Computed values

Within HSE06, Ag2SiAs2 (No. 122) is found to have a theoretical smallest direct gap of 0.637 eV and a hole mass (harmonic mean over directions) of 0.138 m_e.
A neutral Cu monovacancy (site 1 of 3) in Bi8Cu3La4 (No. 115) (30-atom cell, chemical potentials of the pure elements) was studied in PET-OMAD-S (machine-learned potential), where its formation energy equals 0.0 eV.
Within PBEsol, CoFe5Mn2 (No. 107) is found to have a magnetic moment of 1.9 μB per atom.
Within HSE06, Pt5Mg2Sb (No. 55) is found to have a density of states within about 0.4 eV of the Fermi level of 0.290 states/eV per atom.
Within HSE06, a Zn dopant on a Mg site (site 3 of 3) in InMg5 (No. 12) (1-in-45 replacement) (remark: doubtful) is found to have a density of states within about 0.4 eV of the Fermi level of 0.336 states/eV per atom.
Within PBEsol, Bi3SbO6 (No. 7) is found to have an electron effective mass of 0.76 electron masses.
Ag4Au4Pt (No. 139) was studied in r2SCAN+D3(BJ)-ATM, where its formation energy equals -0.1 eV per atom.
Within PBEsol+DMFT, a Ni dopant on a Si site in ZnAg2SiO4 (No. 7) (1-in-4 replacement) is found to have a largest lasting moment of a d shell in the paramagnet of 2.642 μB and a largest instantaneous moment of a d shell of 2.718 μB.
MgCa2S3 (No. 71) was studied in GW (G₀W₀@PBEsol), where its theoretical smallest direct gap equals 4.505 eV.
A (100) slab of Ag4Mg2Sr (No. 139) (film thickness 3.6 Å) was studied in r²SCAN (remark: doubtful), where its density of states within about 0.2 eV of the Fermi level equals 0.506 states/eV per atom.
Within PBEsol+DMFT, N substituting for O (site 3 of 3) in LiRuPb2O6 (P21/c) (1 in 24) is found to have a largest lasting moment of a d shell in the paramagnet of 1.384 μB and a largest instantaneous moment of a d shell of 2.045 μB.
Within LDA, a Nb dopant on a Sn site in SnInAgTe4 (No. 82) (1-in-5 replacement) (remark: doubtful: the moment doesn't fit the electron count, so bands are partly filled on this k-mesh) is found to have a net spin moment of the cell of 0.858 μB and a largest spin moment on one atom of 0.451 μB.
CrRuIrGa (F-43m) was studied in OFR2 (remark: not the ground state), where its density of states within about 0.2 eV of the Fermi level equals 0.130 states/eV per atom, its spin polarisation near the Fermi level equals 69.85 % and its largest spin moment on one atom equals 2.136 μB.
A (010) slab of ZnHg2SeTe2 (No. 8) (film thickness 8.8 Å) was studied in PBEsol, where its theoretical smallest direct gap equals 0.898 eV.
Within r²SCAN, neutral interstitial Ga in GaMnTiC (No. 186) (supercell of 32 atoms) is found to have a density of states within about 0.4 eV of the Fermi level of 0.517 states/eV per atom, a spin polarisation near the Fermi level of 16.04 % and a largest spin moment on one atom of 2.739 μB.
Within r²SCAN, a neutral Na monovacancy (4-fold site) in Na2HOBr (No. 11) (30-atom cell, chemical potentials of the pure elements) is found to have a formation energy of 4.4 eV.
Within PET-OMat-S (machine-learned potential), a neutral Nb antisite on the Pd site in PdNb5Ta2 (No. 139) (32-atom cell, chemical potentials of the pure elements) is found to have a formation energy of 0.3 eV.
Within r2SCAN+SOC, a neutral Y antisite on the Pt site in PtRhY (No. 74) (36-atom cell, chemical potentials of the pure elements) (remark: doubtful: it includes the strain energy of another functional's geometry) is found to have a formation energy of 2.1 eV.
A Br dopant on a N site in WC-type MoN (No. 187) (12.5% Br substitution) was studied in HSE06, where its density of states within about 0.4 eV of the Fermi level equals 0.283 states/eV per atom.
The (110) surface of Sc2RuCo (Fm-3m) (4.4 Å film) was studied in PBEsol, where its surface energy equals 1.9 J/m².
Within TM, a neutral Ir-on-Y antisite in YIrZn4 (F-43m) (24-atom cell, from the pure elements) (remark: doubtful: it includes the strain energy of another functional's geometry) is found to have a formation energy of 3.7 eV.
As measured, CuCNS (R3m) has a band gap of 3.6 eV (beta, hexagonal (rhombohedral), powder, UV-visible absorption). Within PBEsol+SOC, 3R β-CuCNS (R3m) is found to have a theoretical widest gap near the Fermi level of 2.144 eV and a theoretical gap between filled and empty levels of 2.144 eV.
A (100) film of InGaN2 (about 8 Å thick ({11-20} on the underlying hexagonal axes)) was studied in LDA, where its ionization energy equals 5.8 eV.
A neutral Co antisite on the Si site (site 2 of 3) in Pt3CoCa2Si4 (No. 115) (supercell of 30 atoms) was studied in PBEsol+DMFT, where its largest lasting moment of a d shell in the paramagnet equals 1.003 μB and its largest instantaneous moment of a d shell equals 1.656 μB.